1. CoNiCu2 (space group Imm2): EAM (force field) average volume per atom 11.5 Å³/atom
2. Ti4ZnGaN2 (space group P-3m1), 2 + 2 superlattice: DFT-PBEsol average volume per atom 12.7 Å³/atom
3. HfRh<sub>2</sub>AsP (space group P-3m1, #164), superlattice with a 2 + 2 repeat: DFT-r2SCAN average volume per atom 16.3 Å³/atom
4. cesium silver cadmium selenide CsAgCdSe<sub>2</sub> (space group I-4m2, #119): DFT-r2SCAN average volume per atom 29.3 Å³/atom
5. full-Heusler MnFe<sub>2</sub>Si: DFT-PBEsol average volume per atom 10.5 Å³/atom; vs lab value: volume 10.92 Å³/atom (diffraction)
6. strontium iridium rhodium boride SrIrRhB<sub>2</sub> (space group F222, #22), superlattice with a 1 + 1 repeat: DFT-r2SCAN average volume per atom 15.3 Å³/atom
7. K2AlInSb2 (space group Cm), 3 + 3 superlattice: DFT-PBEsol average volume per atom 33.9 Å³/atom
8. AgCuAuBr4 (space group I-4): DFT-PBEsol average volume per atom 26.5 Å³/atom